Within r²SCAN+rVV10, Ca3SiO in C2/c is found to have a volume per atom of 27.6 Å³ per atom. When Ca3SiO (Pnma) is measured, the volume is 20.98 Å³/atom (diffraction).

Ta2PtS6 in Cc was studied in r²SCAN+rVV10, where its net magnetic moment μ equals 0.00 Bohr magnetons per atom.

Within a learned potential, on slabs that it relaxed and DFT didn't, schiavinatoite (NbBO4) is found to have an area-weighted surface energy of the Wulff shape (MLIP-relaxed slabs, no DFT relaxation) of 1.20 J m⁻², a surface area share of the dominant form in the equilibrium morphology (slabs relaxed by ML potential, not DFT) of 66 %, a Wulff shape flatness (MLIP-relaxed slabs, no DFT relaxation) of 1.45, an equilibrium crystal shape (ECS) elongation from MLFF-relaxed slabs without DFT relaxation of 1 and a Wulff shape sphericity (MLIP-relaxed slabs, no DFT relaxation) of 0.89.

Within the study of doping limits (r²SCAN, against HSE06's band edges), lanthanum copper oxyselenide in P4/nmm is found to have an n-type Fermi-level pinning position below the conduction band edge of 1.99 eV.

α-diplatinum silicide(001) surface was studied in the study of adsorption in HSE06 (starting from r²SCAN's structures), where its energy of hydrogen adsorption with the Heyd–Scuseria–Ernzerhof (HSE06) functional equals -0.60 eV.

HgCd15Ge16N32 in P1 was studied in r²SCANh, where its theoretical band gap equals 2.05 eV.

Within r²SCAN+rVV10, RbY7Te20 in C2/c is found to have a heat of formation of -1.14 eV per atom.

Within a hybrid's calculation of manganese's light (HSE06 ΔSCF on r²SCAN+U's structure, scaled to measurement), Ca3Mg3Te2O12 in R3 is found to have a photon energy of Mn(II) emission of 1.82 eV.

The (130) surface of FeCo2B3 in Pnma was studied in r²SCAN, where its specific surface energy equals 2.63 J m⁻².

Within r²SCAN+rVV10, NaMg23ON7F24 in P4mm is found to have a heat of formation of -2.90 eV per atom.

Within r²SCAN, In2Zn5Cu4Ca in P4/mbm is found to have a heat of formation of -0.21 eV per atom.

Within r²SCAN, Hg2Au2O7 in Fd-3m is found to have a heat of formation of -0.10 eV per atom.

Within r²SCANh, InLi6N3 in P-1 is found to have a theoretical band gap of 2.51 eV.

The (001) surface of CuZn26O27 in I4/mmm was studied in r²SCAN, where its specific surface energy equals 0.85 J m⁻².

Within r²SCAN+rVV10, ZnCdBa2Te4(101) surface in I-42m is found to have a specific surface energy of 0.47 J m⁻².

CZTS in I-42m was studied in HSE, where its theoretical minimum vertical gap between the valence and conduction bands equals 1.19 eV and its theoretical band gap with SOC equals 1.18 eV.